Computed values

rev-vdW-DF2 gives In2Al2Ga2Te5Se (space group Cm) (+1.5% uniaxial strain along [010]) a calculated band-gap energy of 0.61 eV.
PBEsol predicts that VCo4Ga3 intermetallic (space group Cmcm) has a calculated band-gap energy of 0.00 eV.
PBEsol gives La2Sc4Bi2S (space group Cm) a calculated band-gap energy of 0.00 eV.
mBJ gives Mg3O8Sb2 (space group Cmce) a calculated band-gap energy of 3.68 eV.
PBEsol predicts that Rh5CuAl6 intermetallic (space group Cmmm) has a calculated band-gap energy of 0.00 eV.
PBEsol+D3(BJ) predicts that CaSeO3 (space group P21/c) (+1.5% biaxial strain in the (010) plane) has a calculated band-gap energy of 4.25 eV.
r2SCAN gives BaGd2Se3 (barium gadolinium selenide) (space group C2/m) (under biaxial strain of +1.6% in the (100) plane) a calculated band-gap energy of 0.00 eV.
HSE06 predicts that monoclinic GdNbO4 (remark: doubtful: the k-points may have missed a band edge, or a crossing of bands) has a calculated band-gap energy of 5.14 eV. When it is measured, the band gap is 4.93 eV (monoclinic fergusonite, powder, UV-vis diffuse reflectance).